First-principles data

DFT-LDA predicts that BaCa2Mg in P4/mmm, No. 123 has a formation energy per atom of -0.02 eV per atom.
vdW-DF-cx predicts that tetragonal LaVO4 in I41/amd, No. 141 has a cell volume per atom of 15.2 Å³ per atom. Measurements on LaVO4 (P21/c) find a volume of 13.91 Å³/atom (diffraction).